First-principles data

PBE run on iridium monosilicide in P213 finished: volume = 13.5 Å³ per atom; vs experiment: IrSi (Pnma): volume 13.99 Å³/atom (diffraction)
PBEsol run on ordered Sn0.2Si0.8 in Cm, +1.2% (001) biaxial strain finished: volume = 23.1 Å³ per atom
MACE-MPA-0 (machine-learned potential) run on AlLaO6Sc2 in P-3m1 finished: volume = 13.3 Å³ per atom
PBEsol run on Ag2GeO6Rb2Si in C2 finished: formation energy = -1.55 eV per atom
PBE run on InNiPd in P4/nmm finished: calculated band gap = 0.00 eV
SCAN run on GeBi2SeTe3, sheet finished: electron effective mass = 0.11 electron masses
PBEsol run on indium(III) nitride, +1% (10-10) biaxial strain (remark: without LO-TO splitting) finished: highest zone-center phonon = 552 cm⁻¹; vs experiment: InN (F-43m): highest zone-centre phonon 457 cm⁻¹ (film, Raman scattering)
PBE run on Ba2Cl2N2Si in C2/m, at 2 gigapascals finished: bulk modulus = 40 GPa
HSE06 run on hafnium diselenide, ultrathin sheet, same cell size and shape as HfS2 finished: calculated smallest direct gap = 2.155 eV
EAM (force field) run on CoCu in P63/mmc finished: volume = 11.4 Å³ per atom
PBE run on CuNi in Cmmm (remark: doubtful: it includes the strain energy of another functional's geometry) finished: energy relative to the CuPt type structure = 49.74 meV/atom
HSE06 run on vanadium dioxide(R) (remark: doubtful: the gap is so narrow that the bands may be crossed or inverted) finished: calculated band gap = 0.14 eV; vs experiment: VO2 (monoclinic, P21/c): band gap 0.7 eV (low-temperature semiconducting phase)